First-principles data

Within r2SCAN, Pt1 W1 Zr6 [No. 139] (uniaxial [110] strain of -1.6%) is found to have a volume of 20.6 Å3/atom. Within PBEsol, Co3 Ge2 [No. 166] is found to have a volume of 12.4 Å3/atom. Within LDA, ZnBr2 [P-3m1] is found to have a volume of 23.5 Å3/atom. In the lab, ZnBr2 (I41/acd) shows a volume of 29.42 Å³/atom (diffraction). Within PET-OMAD-S (machine-learned potential), Al1 Ga2 In1 P4 [No. 8] is found to have a volume of 21.4 Å3/atom. Within HSE06, Cd1 Cu2 I4 [No. 121] is found to have a volume of 34.4 Å3/atom. Within r2SCAN, As1 Cd2 O6 Y1 [No. 146] is found to have a volume of 12.1 Å3/atom. Ti2PtIrCu2Al2 [P-4m2] was studied in SG4, where its volume equals 13.9 Å3/atom. Within r²SCAN-L, Ru3 Zr5 [No. 123] is found to have a volume of 18.8 Å3/atom. Within LDA, antiperovskite La3InO [Pm-3m] is found to have a volume of 24.5 Å3/atom. Within r2SCAN, Pb5 S2 Se2 Te1 [No. 160] (uniaxial [0001] strain of -2%) is found to have a volume of 29.1 Å3/atom. Ta2VFeCo2 [C2/m] was studied in PBEsol, where its volume equals 12.8 Å3/atom. Hg4STe3 [P3m1] was studied in LDA, where its volume equals 31.5 Å3/atom. Within revTPSS, Ag2AuIn [P4/mmm] is found to have a volume of 17.8 Å3/atom. Mg2 Se1 Te1 [No. 122] (P = 6 GPa) was studied in r2SCAN, where its volume equals 26.6 Å3/atom. Within PET-OMat-S (machine-learned potential), RbAgBr2 [R-3m] is found to have a volume of 32.4 Å3/atom. MgIn2GeN4 [I-42m] was studied in vdW-DF2, where its volume equals 14.8 Å3/atom. Within vdW-DF-C09, Ir1 La1 Sr1 [No. 156] is found to have a volume of 32.7 Å3/atom. Within PBEsol, La1 O6 Ta1 Ti1 [No. 163] is found to have a volume of 13.3 Å3/atom. Within PBEsol, Hf2 Ni3 Pt3 Zn3 Zr1 [No. 44] is found to have a volume of 14.9 Å3/atom. Within rigid-ion Morse (force field), Ba1 Mg2 O3 [No. 71] (P = 2 GPa) is found to have a volume of 13.1 Å3/atom. Within OFR2, Ca2CuSi [Amm2] is found to have a volume of 23.6 Å3/atom. Within r2SCAN, Al5 N2 P3 [No. 44] is found to have a volume of 15.8 Å3/atom. Within PET-OMAD-S (machine-learned potential), In1 O3 Sc1 [No. 161] is found to have a volume of 12.2 Å3/atom. Within PET-OMat-S (machine-learned potential), monoclinic WP2 (+1.5% (100) biaxial strain) is found to have a volume of 15.2 Å3/atom. In the lab, unstrained WP2 (C2/m) shows a volume of 14.60 Å³/atom (diffraction). Ba1 F6 Ti1 [No. 166] (uniaxial [11-20] strain of -1.2%) was studied in r2SCAN, where its volume equals 14.2 Å3/atom. Within HISS+SOC, Co1 Pt1 Si1 [No. 129] is found to have a volume of 12.2 Å3/atom. Within vdW-DF-cx, Ag1 In1 Sn1 Ta1 [No. 47] is found to have a volume of 19.4 Å3/atom. Within PBEsol, Al2 Cr1 N3 Y6 [No. 12] (remark: not the ground state) is found to have a volume of 19.4 Å3/atom. Ca1 Cd2 Sb2 [No. 164] (P = 2 GPa) was studied in PET-OMAD-S (machine-learned potential), where its volume equals 26.7 Å3/atom. When Ca1 Cd2 Sb2 (P-3m1) at ambient pressure is measured, the volume is 28.44 Å³/atom (diffraction). Within r2SCAN, rock salt HgS is found to have a volume of 21.0 Å3/atom. In the lab, HgS (F-43m) shows a volume of 25.05 Å³/atom (diffraction). LuScSe2O6F2 [Pm] was studied in PBEsol, where its volume equals 15.0 Å3/atom. Within PBEsol, Al2 As1 Ga3 Sb4 [No. 160] (uniaxial [0001] strain of -2.4%) is found to have a volume of 27.3 Å3/atom.